Calculated properties

DFT-LDA predicts that α-tin has a volume of 34.4 Å³/atom. In experiments on Sn (Fd-3m), the volume is 34.19 Å³/atom (diffraction).

MACE-MPA-0+D3(BJ) (machine-learned potential) gives BaTiO2S (#25) (ε_biax = -1.6% in the (010) plane) a volume of 17.1 Å³/atom.

SevenNet-l3i5 (machine-learned potential) gives PbGe2Se3 (#71) a volume of 25.3 Å³/atom.

DFT (PBEsol) predicts that Ru3NiSi4 (#6) has a volume of 13.0 Å³/atom.

DFT (PBE) gives NbTa5C6 (#164) a volume of 11.2 Å³/atom.

r2SCAN meta-GGA gives La4Y2O9 (#12) (ε_biax = -2.25% in the (100) plane) a volume of 15.1 Å³/atom.

SevenNet-l3i5 (machine-learned potential) gives TiTaCoAl5 (#123) a volume of 15.2 Å³/atom.

GFN1-xTB (tight binding) gives Sn7C (#215) (ε_biax = -3% in the (001) plane) a volume of 28.0 Å³/atom.

DFT (PBE) gives hcp Cu (P63/mmc) a volume of 12.2 Å³/atom. In the lab, Cu (Fm-3m) shows a volume of 11.50 Å³/atom (diffraction).

PET-OMat-S (machine-learned potential) predicts that TaTiC2 (#123) (external pressure of 5 GPa) has a volume of 10.6 Å³/atom.

DFT-LDA gives Na6SbBi (#187) (uniaxial strain ε = +1% along [0001]) a volume of 28.4 Å³/atom.

PET-MAD-S 1.6 (machine-learned potential) predicts that Pb2SSe (#166) has a volume of 28.1 Å³/atom.